DFT results

| Compound | Symmetry | System | Theory | Remark | Result | observed |
|---|---|---|---|---|---|---|
| ZrTiGe2 | P4/mmm | - | vdW-DF-cx | - | atomic volume 18.9 A^3/atom | - |
| tetragonal perovskite barium titanate | - | biaxially strained by -2% in the (001) plane | rigid-ion Morse (force field) | doubtful | atomic volume 12.6 A^3/atom | unstrained BaTiO3 (P4mm): volume = 12.86 Å³/atom (diffraction) |
| VWMoSi6 | Fmm2 | - | PBEsol | - | lattice constant a 4.490 angstrom; lattice parameter b 7.803 angstrom; length of lattice vector c 13.46 angstrom; mass per unit volume 7.035 g/cm³; nearest-neighbor distance averaged over all atoms 2.568 angstrom | - |
| Zn2SnGeN4 | Pc | - | HSE06@PBE | - | computed direct band gap 1.883 eV | - |
| hcp gold | #194 | - | PBEsol | doubtful | nearest-neighbor distance averaged over all atoms 2.867 angstrom; average distance from the Au site to its 12 nearest neighbors 2.887 angstrom | - |
| In2Ga2AsPSb2 | Pm | - | rSCAN | - | atomic volume 27.9 A^3/atom | - |
| AlInN6Sc4 | #12 | - | PBE | - | G_Hill 127.6 GPa; aggregate Young's modulus Y (VRH) 314.5 GPa; Voigt-Reuss-Hill Poisson ratio ν_VRH 0.232; vL (polycrystal) 8.569 km/s; polycrystalline transverse sound velocity 5.060 km/s | - |
| MgO4Y2 | #139 | under an applied pressure of 2 GPa | optB88-vdW | - | computed direct band gap 3.171 eV | - |